Calculated properties

1. trigonal ordered Ge0.625Sn0.375 (P3m1), uniaxial strain ε = -1.2% along [0001]: PBE0 (remark: doubtful: the step to a band edge, which was taken from another method's bands, may not hold here) computed Eg^dir 0.365 eV
2. anatase titanium dioxide, +1.5% shear deformation between [100] and [001]: GLLB-SC computed Eg^dir 4.576 eV [observed: unstrained TiO2 (anatase, I41/amd): smallest direct gap 3.98 eV (experiment quoted from earlier work)]
3. orthorhombic disilicon dinitride oxide (Si2N2O) (Cmc21): HSE06@PBE computed Eg^dir 6.504 eV
4. W4S3Se5 (P3m1), +1% biaxial strain in the (0001) plane: PBE+D3(BJ) computed Eg^dir 1.145 eV